Simulation summary

| Compound | Symmetry | Case | Theory | Remark | Result | expt. |
|---|---|---|---|---|---|---|
| Ir2TaMo3N3 | No. 186 | - | r²SCAN | - | shear modulus 174 GPa; Young's modulus 446 GPa | - |
| ZnB2O4 | No. 148 | - | r2SCAN+rVV10 | no self-trapped carrier was found | electron self-trapping energy 0.00 eV | - |
| CuInSiS4 | No. 82 | - | r2SCAN+rVV10 | - | shear modulus 28 GPa; Young's modulus 72 GPa | - |
| Sc5SiSe5 | No. 12 | - | r2SCAN+rVV10 | - | shear modulus 52 GPa; Young's modulus 126 GPa | - |
| Y3GeN2 | No. 194 | - | r²SCAN | - | theoretical band gap 0.00 eV | - |
| Cs2Zr10Se15 | No. 150 | - | r²SCAN | - | formation energy -1.53 eV/atom | - |
| Ni | No. 213 | - | r²SCAN | - | largest atomic moment 0.79 μB; magnetisation 0.77 T; size of the spin polarisation at Fermi level 81 %; lead of parallel spins over the best other order 66 meV per magnetic atom | Ni (Fm-3m): ordered moment = 0.62 μB (for Ni, neutron scattering); Ni (fcc, Fm-3m): saturation magnetisation = 0.61 T (290 K) |
| La2Hg5Ga3 | No. 65 | - | r²SCAN | - | magnetic moment 0.00 μB/atom | - |
| AlTa3N4 | No. 194 | - | r²SCAN | - | density 12.97 g/cm³; cohesive energy 7.14 eV/atom; states at Fermi level 0.011 per eV per atom | - |
| Y3O4 | P-3m1 | - | r2SCAN+rVV10 | - | volume 17.2 Å³/atom | - |
| Ba4Nb6O13 | No. 139 | (001) facet | r²SCAN | - | surface energy 0.47 J/m2 | - |
| ZrMnGe | Pnma | - | r²SCAN | - | density 7.10 g/cm³; energy above competing phases 6 meV/atom; cohesive energy 4.97 eV/atom; states at Fermi level 0.26 per eV per atom | - |
| Mg3In2AlP3Se2S | Pmc21 | - | r2SCAN+rVV10 | - | formation energy -0.97 eV/atom | - |
| TeSe | No. 152 | - | r2SCAN+rVV10 | - | binding energy of a hydrogen-like acceptor 13.8 meV; orbital radius of a hydrogen-like acceptor 22.8 Å; binding energy of a hydrogen-like donor 3.7 meV; orbital radius of a hydrogen-like donor 90.5 Å; static permittivity that screens a point charge 21.3 | - |
| TiTa15Pt16Ga16 | No. 217 | - | r²SCAN | - | magnetic moment 0.00 μB/atom | - |
| LiCaB9 | No. 12 | (100) facet | r²SCAN | - | surface energy 2.11 J/m2 | - |
| NdNiIn | P-62m | (20-21) surface, no spin | r²SCAN | - | surface energy 1.13 J/m2 | - |
| Ba2CuSi3 | P6/mmm | (30-31) surface | r2SCAN+rVV10 | - | surface energy 0.99 J/m2 | - |
| CaAc2ZrTe6 | No. 14 | - | HSE06 | - | theoretical least direct gap 1.29 eV | - |
| La15Cu16PdO48 | No. 8 | - | r2SCAN+U | - | density 7.09 g/cm³; energy above competing phases 60 meV/atom | - |
| La3IrO7 | Cmcm | - | r²SCAN | - | elongation of the equilibrium shape 1.05; flatness of the equilibrium shape 1.06; share of the equilibrium shape on its main form of face 36 %; mean surface energy of the equilibrium shape 1.03 J/m²; formation energy of a 5 nm particle -2.738 eV per atom; sphericity of the equilibrium shape 0.92 | - |
| LaZr3N5 | No. 10 | - | r²SCAN | - | density 5.87 g/cm³; energy above competing phases 151 meV/atom; cohesive energy 6.67 eV/atom | - |
| HfZrO2S2 | No. 4 | substitutional phosphorus on the sulfur site | the study of a defect (r2SCAN, along one configuration coordinate) | - | width of the defect's emission band at half its height, at 300 K 0.40 eV; defect's Huang-Rhys factor 10.1 | - |
| CsScTe2 | I4/mcm | (110) surface | r²SCAN | may be polar | surface energy 0.58 J/m2 | - |